Computed values

LaBaSb2Se6 (P21/c) | r2SCAN+rVV10 | incompressibility: 37 GPa
Mg8SrBa3 (P3m1) | r²SCAN | incompressibility: 24 GPa
RhFe4 (I4/m) | r²SCAN | incompressibility: 192 GPa
Sn2ScBa3O9 (P-3m1) | r²SCAN | incompressibility: 146 GPa
Y2PtAs2 (P63mc) | r²SCAN | incompressibility: 100 GPa
YMg2Pd5 (I4/mmm) | r²SCAN | incompressibility: 120 GPa
Ni2TaTe2 (Pnma) | r2SCAN+rVV10 | incompressibility: 54 GPa
monoclinic Al2Lu4O9 | r²SCAN | incompressibility: 151 GPa
Cs3SbO4 (Pnma) | r2SCAN+rVV10 | incompressibility: 31 GPa
Be13Y (Fm-3c) | r²SCAN | incompressibility: 113 GPa
theta-Al2O3 (C2/m) | r²SCAN | incompressibility: 205 GPa; vs lab value: Al2O3 (corundum, R-3c): bulk modulus 254 GPa (adiabatic)
Pb2CaI6 (R-3m) | r2SCAN+rVV10 | incompressibility: 14 GPa
BiMgLa2 (P4/mmm) | r2SCAN+rVV10 | incompressibility: 46 GPa
Al2Cu2Pd2TiMg (P-4m2) | r²SCAN | incompressibility: 134 GPa
Zr5Fe2Pt (I4/mcm) | r²SCAN | incompressibility: 119 GPa
In5CuY3 (P-62m) | r²SCAN | incompressibility: 70 GPa
Ga2PdLi (Fm-3m) | r²SCAN | incompressibility: 101 GPa
PtRuCaGe2 (I-4m2) | r²SCAN | incompressibility: 118 GPa
ZnScSi (Pnma) | r²SCAN | incompressibility: 102 GPa
Sr5Sb3O (I4/mcm) | r2SCAN+rVV10 | incompressibility: 38 GPa
Zr5Sb3O (P63/mcm) | r²SCAN | incompressibility: 132 GPa
Zr2RuPtSb2 (I-42d) | r²SCAN | incompressibility: 149 GPa
GeNb2Te4 (P21/c) | r2SCAN+rVV10 | incompressibility: 39 GPa
Nb2Te9 (P-1) | r2SCAN+rVV10 | incompressibility: 19 GPa
IrNi3Y2Si4 (P-4m2) | r²SCAN | incompressibility: 161 GPa
GaCr2C (R3m) | r²SCAN | incompressibility: 144 GPa; vs lab value: GaCr2C (P63/mmc): bulk modulus 188 GPa (powder, synchrotron XRD in a diamond anvil cell to 50 GPa)
Ru3Ta5 (Cmmm) | r²SCAN | incompressibility: 256 GPa
tetragonal Cu3YBa2O6 | r²SCAN | incompressibility: 105 GPa; vs lab value: bulk modulus 125 GPa (tetragonal, high-pressure X-ray diffraction)
Pd3Mg9Ba (C2/m) | r²SCAN | incompressibility: 50 GPa
Ir4Rh (I4/m) | r²SCAN | incompressibility: 361 GPa
V2ScSr3O9 (P-3m1) | r2SCAN+U | incompressibility: 175 GPa
IrV2Ti (P42/mmc) | r²SCAN | incompressibility: 222 GPa